DFT results

crystal	symmetry	system	experiment	functional	remark	result
Yb2O2Se	P-3m1	-	volume 16.41 Å³/atom (diffraction)	LAK	-	volume 16.6 Å³/atom
AgMgCl3	P21/m	neutral Ag vacancy, cell size N_atoms = 40	-	B1WC	-	calculated widest gap near the Fermi level 3.548 eV; largest spin moment on one atom 0.074 μB
Al2Zr2Sc4SiC	I4/mmm	-	-	LAK	doubtful: it includes the strain energy of another functional's geometry	energy of mixing from Sc2ZrAlC and Sc2ZrAlSi in the P4/mmm structure -2.246 meV/atom
NbSe5	-	Br replacing Se (next to 1 Nb and 2 Se) in a sheet, on 1 of 30 sublattice sites	-	DFT-HSE06	-	density of states within about 0.4 eV of the Fermi level 0.165 states/eV per atom
Nb2Cu	-	(101) film, about 8 Å thick, with Ag for the outermost Cu	-	MGGAC	-	density of states within about 0.2 eV of the Fermi level 1.081 states/eV per atom
Cd3Mg2S3Se2 (11-20) surface	R3m	8.3 Å thick film	-	DFT-PBEsol	-	surface energy 0.43 J/m2
V8AlGe2	C2/m	(100) surface, 10.8 Å film	-	DFT-HSE06	-	work function 4.03 eV
PdBaP	P213	S replacing P, on 1 of 16 sublattice sites	-	r2SCAN+D3(BJ)+SOC	doubtful: it includes the strain energy of another functional's geometry	substitution energy -0.74 eV
PtTiBa (101) surface	P4/nmm	11.6 Å thick film	-	r2SCAN+SOC	-	density of states within about 0.2 eV of the Fermi level 1.205 states/eV per atom
VMo2WTe8	P1	neutral Te-on-Mo antisite (site 1 of 2), cell size N_atoms = 24	-	DFT-r2SCAN	-	density of states within about 0.4 eV of the Fermi level 0.414 states/eV per atom; spin polarisation near the Fermi level -19.19 %; net spin moment of the cell 2.405 μB; largest spin moment on one atom 1.248 μB
TiSi4TaC6	P3m1	neutral C vacancy (site 4 of 6), cell size N_atoms = 48	-	MS0	-	density of states within about 0.4 eV of the Fermi level 0.208 states/eV per atom
CdZnS2	Cm	-	-	DFT-PBEsol	-	formation energy -0.73 eV/atom